## SrZn3Al (I4mm)
PBEsol results
calculated Eg: 0.00 eV

## rhombohedral LaNi₂Sn (R-3m)
SevenNet-l3i5 (machine-learned potential) results
isotropic shear modulus μ (Hill approximation): 28.57 GPa
Young's modulus (Voigt–Reuss–Hill average): 77.24 GPa
elastic stiffness constant C11: 141.1 GPa
elastic stiffness constant C12: 76.97 GPa
elastic stiffness constant C13: 56.58 GPa
elastic stiffness constant C33: 125.0 GPa

## Y2CuO2 (I4/mmm), on the lattice of Y2AuO2
r2SCAN results
remark: without LO-TO splitting
ω_max(Γ): 537 cm⁻¹

## HfAg2Zn (Fm-3m)
HISS results
average volume per atom: 17.5 Å³/atom

## cubic Zr₆InGa (Pm-3)
PBEsol results
electrical resistivity at 300 K: 53.4 μΩ·cm

## monoclinic CaPbS₂ (C2/m)
PBEsol results
remark: without LO-TO splitting
ω_max(Γ): 251 cm⁻¹

## orthorhombic Ti₂Ni₂Ga (Cmmm)
SevenNet-l3i5 (machine-learned potential) results
remark: doubtful: it relaxed to a cell whose proportions differ from the given one's by over 8%
isotropic shear modulus μ (Hill approximation): 45.66 GPa
Young's modulus (Voigt–Reuss–Hill average): 124.1 GPa
Hill-averaged Poisson ratio: 0.359
speed of sound (longitudinal, polycrystalline): 5.459 km s⁻¹
vt (polycrystal): 2.563 km s⁻¹
Debye temperature (elastic): 360.6 K

## orthorhombic Sb₂S₃ (Fdd2)
HSE06 results
average volume per atom: 31.0 Å³/atom
measured: Sb2S3 (Pnma): volume = 24.36 Å³/atom (diffraction)

## trigonal Mg₃Hg₅S₆Se₂ (P3m1)
PET-OMat-S (machine-learned potential) results
lowest ω_opt(Γ) (< 0 if imaginary): 15.22 cm⁻¹

## rhombohedral NaLuPo₂ (R-3m), +1.6% axial strain in the [11-20] direction
DD-PBE0 results
calculated Eg: 1.68 eV

## orthorhombic Ru₂PdAl₃ (Cmmm)
SevenNet-l3i5 (machine-learned potential) results
bulk elastic modulus: 186 GPa

## rhombohedral Y₂In₂S (R-3m)
r2SCAN results
lowest ω_opt(Γ) (< 0 if imaginary): 48.56 cm⁻¹

## rhombohedral LaNiCuGa (R3m)
MACE-MPA-0 (machine-learned potential) results
average volume per atom: 19.1 Å³/atom

## rhombohedral In₇P₃As₄ (R3m)
PET-OMAD-S (machine-learned potential) results
lowest ω_opt(Γ) (< 0 if imaginary): 25.48 cm⁻¹
average lattice thermal conductivity at room temperature: 16.85 W/mK
κL perpendicular to c at room temperature: 17.64 W/mK
c-axis phonon thermal conductivity κph at room temperature: 15.27 W/mK
Tr(κL)/3 at room temperature with zero isotopic mass variance: 16.89 W/mK

## monoclinic GaAlB₂P₄ (Pm)
PBEsol results
remark: doubtful
electron effective mass m*: 0.33 mₑ

## trigonal MgYAu₂Zn₂ (P-3m1)
r2SCAN results
average volume per atom: 18.9 Å³/atom

## trigonal Ir₃Si₂ (P-3m1)
PBEsol results
average volume per atom: 14.0 Å³/atom

## Eu2Ag2Al (Immm)
PBEsol results
spin polarization around the Fermi energy: 56.12 %
isotropic shear modulus μ (Hill approximation): 22.19 GPa
Young's modulus (Voigt–Reuss–Hill average): 58.56 GPa
largest single-site spin moment (m_max): 6.817 Bohr magnetons
Hill-averaged Poisson ratio: 0.320
speed of sound (longitudinal, polycrystalline): 3.331 km s⁻¹

## tetragonal ScZr₃Al₂ (P-4m2), constrained to the ScZr₃Sn₂ lattice
vdW-DF-C09 results
density of states within about 0.2 eV of the Fermi energy: 0.884 states/eV per atom

## tetragonal Co₂Pt₂IrAl (P4mm)
PBEsol+DMFT results
max. long-lived d moment (PM state): 1.626 Bohr magnetons
maximum equal-time d-shell moment: 1.925 Bohr magnetons
QP mass enhancement: 3.227

## monoclinic Mg₄S₃Te (Cm)
vdW-DF-cx results
electron effective mass m*: 0.25 mₑ

## MgCoMn3O8 (P63mc)
PBEsol results
remark: not the ground state
isotropic shear modulus μ (Hill approximation): 72.22 GPa
Young's modulus (Voigt–Reuss–Hill average): 189.0 GPa
elastic stiffness constant C11: 329.1 GPa
elastic stiffness constant C12: 131.1 GPa
elastic stiffness constant C13: 104.4 GPa
elastic stiffness constant C33: 198.4 GPa

## cubic Ti₃W₅ (Im-3m)
r2SCAN results
calculated Eg: 0.00 eV

## trigonal BaCaCu₂P₂ (P-3m1)
PBEsol results
lowest ω_opt(Γ) (< 0 if imaginary): 91.78 cm⁻¹